Calculated properties

Formula & Symmetry & System & Functional & Remark & Result & experimental value \\
\hline
Cs2ClBr & P4mm & -1% biaxial strain in the (001) plane & PBE & - & effective mass of electrons 0.34 m_0 & - \\
SiC & P6$_3$/mmc & - & PET-MAD-S 1.6 (machine-learned potential) & - & ΔE relative to R3m 887.3 meV/atom & - \\
GaIn$_4$P$_5$ & Cm & -1.5% biaxial strain parallel to (010) & LDA & - & V/N 23.2 Å³ per atom & - \\
Mo$_2$ZnCdO$_8$ & P2 & +0.8% biaxial strain parallel to (100) & PBEsol & - & strain energy 0.557 meV/atom; mean in-plane stress σ$_∥$ (positive = tensile) 1.497 GPa & - \\
AlNb$_2$C MAX phase & - & at 12 gigapascals & PBEsol & - & calculated bandgap 0.00 eV & AlNb2C (P63/mmc) at ambient pressure: band gap = 0 eV (a metal, no gap) \\
B$_5$N$_2$P$_3$ & Imm2 & +1% biaxial strain parallel to (010) & PBEsol & - & V/N 9.3 Å³ per atom & - \\
W$_2$Se$_3$S & - & 2D sheet, biaxial strain ε$_∥$ = +2.4% & HSE06@PBE & - & calculated bandgap 1.81 eV & - \\
Hg$_2$CdS$_3$ & Cm & - & LDA & doubtful: it includes the strain energy of another functional's geometry & E$_{form}$ -0.38 eV per atom & - \\
GdBi2O4Br & P4/mmm & - & PW91 & - & calculated bandgap 1.07 eV & - \\
IrCo4 & I4/mmm & - & PBEsol & - & V/N 11.2 Å³ per atom & - \\
AlCr$_2$C MAX phase & P6$_3$/mmc & - & MS2 & - & DOS within ~0.2 eV of E$_F$ 0.615 states/eV per atom & - \\
Se & P3$_1$21 & (0001) in-plane biaxial strain of -2.25%, no out-of-plane cell relaxation & PBE+D3 & - & calculated bandgap 0.47 eV & unstrained Se (P3121): band gap = 1.74 eV \\
InScN$_2$ & R-3m & - & GW (G0W0 from PBE) & - & calculated minimum direct band gap 3.575 eV & - \\
Bi$_2$O$_2$Se & I4/mmm & +0.8% biaxial strain parallel to (110) & SevenNet-0 (machine-learned potential) & - & V/N 19.3 Å³ per atom & unstrained Bi2O2Se (I4/mmm): volume = 18.49 Å³/atom (diffraction) \\
V$_3$WO$_8$ & C2/m & - & SCAN & - & total magnetic moment per atom 0.42 μB/atom & - \\
Al$_4$CuRu & P4/mmm & - & PET-OMAD-S (machine-learned potential) & - & Hill-averaged shear modulus G$_H$ 56.73 GPa; VRH Young's modulus 145.3 GPa; elastic stiffness constant C$_{11}$ 202.9 GPa; elastic stiffness constant C$_{12}$ 40.99 GPa; elastic stiffness constant C$_{13}$ 65.51 GPa; elastic stiffness constant C$_{33}$ 255.6 GPa & - \\
In2Ga5As2Sb5 & Cm & -0.5% biaxial strain in the (100) plane & PBE & - & calculated bandgap 0.00 eV & - \\
Al$_6$GaBAs$_8$ & P-42m & - & PET-OMAD-S (machine-learned potential) & - & V/N 21.6 Å³ per atom & - \\
zincblende CdTe & - & -1% biaxial strain parallel to (111) & CHGNet 0.3.0+D3(BJ) (machine-learned potential) & - & V/N 34.6 Å³ per atom & unstrained CdTe (F-43m): volume = 34.01 Å³/atom (diffraction) \\
CdZnS2 & P3m1 & - & MACE-MPA-0 (machine-learned potential) & - & V/N 23.1 Å³ per atom & - \\
InI & - & 2D sheet, biaxial strain ε$_∥$ = -0.8% & PBEsol & - & effective mass of electrons 0.21 m_0 & - \\
BaCaTi$_2$O$_6$ & Fm$\bar{3}$m, #225 & - & MACE-MPA-0+D3(BJ) (machine-learned potential) & - & V/N 12.2 Å³ per atom & - \\
Ti$_2$PbBaO$_6$ & P4/mmm & - & PBE & doubtful & effective mass of electrons 0.67 m_0 & - \\
TiZrO$_4$ & I-4m2 & +0.8% biaxial strain parallel to (001) & PBE & - & length of lattice vector a 3.951 Å; c 10.16 Å; D$_{calc}$ 4.254 g/cm3; mean nearest-neighbour distance 2.001 Å; minimum distance from Zr to its nearest neighbors 2.053 Å; maximum distance from Zr to its first-shell neighbors 2.177 Å & unstrained TiZrO4 (orthorhombic, Pbcn): density = 5.15 g/cm³ (theoretical density from unit cell) \\